crystal, space group, case, functional, remark, computed band gap E_g [eV], measured
CsKWO2F4, Cm, +3% biaxial strain in the (001) plane, r2SCAN+D3(BJ)-ATM, -, 3.48, -
LaAu2Al, R-3m, -, DFT (LDA), -, 0.00, -
BKO2, I-42d, -, SOGGA, -, 6.34, -
Ag2Al3La, P6/mmm, -, rMS-RPBEl, -, 0.00, -
HfLaNi, P4/nmm, -, DFT-HSE06, -, 0.00, -
CdHgS2, C2, "biaxially strained by +2.4% in the (010) plane, cell otherwise fixed", DFT-HSE06, -, 1.64, -
HfZr2, P-62m, -, DFT-HSE06, -, 0.00, "HfZr2 (phase not stated): band gap 0 eV (a metal, no gap)"
Ge2Ru2SrY, P4mm, -, LAK, -, 0.00, -
B19 IrW, -, "biaxial ε_∥ = -0.75%, (100) plane", WC, -, 0.00, -
AlInN4Sc2, Cmmm, "biaxial ε_∥ = -2%, (100) plane", r2SCAN0, -, 2.94, -
CdPb3SeTe3, Amm2, -, BLYP, doubtful: it relaxed to a cell whose proportions differ from the given one's by over 8%, 0.73, -
FrRbKH3, C2/m, -, r2SCAN+rVV10, -, 2.66, -
T′-CuLa2O4, I4/mmm, "biaxially strained by +3% in the (110) plane, cell otherwise fixed", HISS, -, 0.00, -
BaCuP, P63/mmc, -, DFT-PBEsol, -, 0.00, -
Y2Ru2GeSi, P4mm, at 4 GPa, DFT (LDA), -, 0.00, -
CHfInTa, P-6m2, -, HSE03, -, 0.00, -
PtRh2W3, P3m1, -, DFT-PBEsol, -, 0.00, -
K3RbCu2Sb2, Pm, -, HISS, -, 1.88, -
GaLiO4Zn2, I-42m, using the LiZn2AlO4 cell parameters, DFT-PBEsol, -, 1.84, -
CuInOS, C2/m, -, DD-r2SCANH, -, 2.10, -
As3F4O4Sb, P1, -, rVV10, -, 3.38, -
Sc2HfInC, P4/mmm, +1% uniaxial strain along [110], vdW-DF-cx, -, 0.00, -
HfS2Se2Zr, P1, -, GW (G0W0@HSE06), -, 1.57, -
Co4Ge4NbTa3, P-43m, -, DFT-HSE06, -, 1.74, -
AlSe4W, C2/m, -, DFT-HSE06, -, 0.00, -
Mg2SeTe, P4/mmm, 3:3 superlattice, DFT (LDA), -, 0.64, -
Sc6AlN7, Immm, -, DFT-HSE06, -, 1.15, -
Al3As2P, I-4m2, "biaxial ε_∥ = +1%, (001) plane", DFT-HSE06, -, 2.06, -
AsRhSe, P213, at a pressure of 5 GPa, rev-vdW-DF2, -, 0.92, -
BaO3Pd, P63/mmc, -, evGW@r2SCAN, -, 3.73, -
Lu2O2S, P-3m1, -, HISS+SOC, -, 4.64, "band gap 4.48 eV (powder, diffuse reflectance)"
As2Ba2Ca2O, I4/mmm, -, r2SCAN-L, -, 0.75, -